Formula  Symmetry  System  measured  Functional  Remark  Result
NbSSe  -  freestanding sheet, uniaxially strained in-plane by +1.5%, normal to a shortest lattice vector, remaining dimensions unchanged  -  RPBE+SOC  -  mean density of states in a window of roughly ±0.2 eV centred on EF 0.946 states/eV per atom
Mo3NbS7Se  Pm  -  -  DFT (LDA)  -  mean density of states in a window of roughly ±0.4 eV centred on EF 0.300 states/eV per atom
lutetium oxysulfide  P-3m1  -  -  DFT-PBE  doubtful  direction-averaged hole mass mh (harmonic mean) 0.930 m_e
IrSi  P63mc  -  -  DFT (r2SCAN)  -  mean density of states in a window of roughly ±0.2 eV centred on EF 0.487 states/eV per atom; average vF 6.199 10⁵ m/s
tungsten disulphide  -  freestanding sheet, +2% equibiaxial in-plane strain  -  PET-MAD-S 1.6 (machine-learned potential)  -  strain energy per atom 14.78 meV per atom; avg. in-plane σ2D (tension > 0) 3.889 N/m
GaAl2N3  P63mc  +1.8% shear strain between [1-100] and [0001]  GaAl2N3 (alloy, P63mc): band gap = 4.87 eV (film, optical transmittance and reflectance)  revPBE+D3(BJ)  -  calculated minimum direct band gap 3.038 eV
WSiC2  I-42d  -1% biaxial strain in the (001) plane  -  DFT-PBEsol  -  unit-cell edge length a 4.577 Å; c lattice constant 8.778 Å; crystal density 8.522 g/cm3; mean distance to the closest neighbouring atom 1.921 Å; distance from silicon to the closest atom in its first coordination shell 1.885 Å; distance from silicon to the furthest atom in its first coordination sphere 1.885 Å
RuCr3Tb2  Ama2  -  -  DFT-PBE  -  unit-cell edge length a 9.091 Å; b lattice parameter 9.311 Å; c lattice constant 5.045 Å
SnGeSeTe  -  freestanding sheet, uniaxially strained by -1.6% along a shortest lattice vector  -  rSCAN  -  calculated band-gap energy 0.63 eV
GaIn2SbAs2  Imm2  -  -  WC  -  volume per atom 28.8 Å³ per atom
K6CSe  R-3m  -  -  rSCAN  -  mean density of states in a window of roughly ±0.2 eV centred on EF 0.756 states/eV per atom
HfSe2  P63/mmc  -  -  rSCAN  doubtful  mean density of states in a window of roughly ±0.2 eV centred on EF 0.076 states/eV per atom